Crystal  Symmetry  System  measured  Theory  Result
(112)-oriented AgZn2AlO4 surface  I-42m, #121  -  -  r2SCAN meta-GGA  surface energy γ 1.19 J/m2
(0001)-oriented Pb2Bi2Te5 surface  P-3m1, #164  -  -  r²SCAN+rVV10  surface energy γ 0.15 J/m2
(211)-oriented Al2SnO4 surface  Ama2, #40  -  -  r2SCAN meta-GGA  surface energy γ 1.19 J/m2
NbNi2Ir  Cmcm, #63  -  -  r2SCAN meta-GGA  density ρ 12.81 g/cm³; energy above the convex hull of competing phases -19 meV atom⁻¹; cohesive energy 6.15 eV per atom; DOS at the Fermi level 0.37 per eV per atom
Y3Cu4Si4  Immm  -  -  r2SCAN meta-GGA  shear modulus of elasticity 82 GPa; E 199 GPa
BaHf(BO3)2  R-3c, #167  -  -  G₀W₀@r²SCAN, before the exciton  calculated G0W0 band gap without excitonic effects 7.75 eV
NiV2O6  P-1, #2  -  -  r2SCAN meta-GGA  maximum local moment m_max 1.58 μ_B; saturation magnetic polarisation Js 0.00 T; min(E_non-FM) − EFM -1 meV per magnetic atom
SrCa3Ni4(SO4)8  C2  -  -  r²SCAN+U  compression modulus 66 GPa
cubic PbZrO3  Pm-3m, #221  -  PbZrO3 (Pbam): volume = 14.25 Å³/atom (300 K, diffraction)  HSE06 hybrid DFT  mean atomic volume 14.3 Å³/atom
MgHgSi2P4  I-4  -  -  HSE06 hybrid DFT  calculated Eg 2.19 eV
CuAl5  P4/mmm  -  -  DFT-LDA  density ρ 3.72 g/cm³; energy above the convex hull of competing phases 46 meV atom⁻¹; DOS at the Fermi level 0.37 per eV per atom
(110)-oriented ZnFeCrO4 surface  Imma, #74  -  -  r²SCAN+U  surface energy γ 1.46 J/m2
ilmenite AgSbO3  -  -  AgSbO3 (Fd-3m): volume = 13.44 Å³/atom (298 K, diffraction)  optB86b-vdW  mean atomic volume 14.0 Å³/atom
(01-12)-oriented NiCuBi2 surface  P-3m1, #164  spin polarisation off  -  r2SCAN meta-GGA  surface energy γ 0.71 J/m2
fluorite-type CoSi2  Fm-3m  interstitial C  -  r2SCAN meta-GGA  binding energy Eb of one inserted C atom -3.14 eV; lattice volume expansion due to a single carbon interstitial 11.5 Å^3; change in the cell's net magnetic moment due to a single carbon interstitial 0.00 μ_B
(010)-oriented wurtz-kesterite Li2ZnSnS4 surface  -  -  -  DD-RSH-CAM, as a correction to r²SCAN+rVV10  DD-RSH-CAM ionization potential 7.44 eV; depth of the DD-RSH-CAM conduction band minimum below the vacuum level 3.21 eV
Ta2NbRu  Fm-3m, #225  -  -  r2SCAN meta-GGA  elongation of the Wulff shape 1; flatness of the Wulff construction 1; Wulff-averaged surface energy 2.781 J/m2; formation energy at a particle size of 5 nm 0.069 eV per atom; sphericity of the Wulff shape 0.95
Hf3MnFe8  P3m1, #156  -  -  r2SCAN meta-GGA  compression modulus 155 GPa
(111)-oriented antiperovskite Ti3TlN surface  -  -  -  r2SCAN meta-GGA  surface energy γ 1.76 J/m2
In4GeSe4  Pa-3  -  -  r²SCAN+rVV10  magnetization M 0.00 Bohr magnetons per atom
Heusler MgNi2Sb  -  -  -  DFT-LDA  formation energy per atom -0.27 eV per atom
FeIn31Sn16Se16  P2  -  -  r²SCAN+rVV10  mean atomic volume 32.2 Å³/atom
(001)-oriented Sc4V23HgGe24 surface  C2, #5  -  -  r2SCAN meta-GGA  surface energy γ 1.63 J/m2
LaGeSe3  P21/c  (100) surface  -  r²SCAN+rVV10  surface energy γ 0.50 J/m2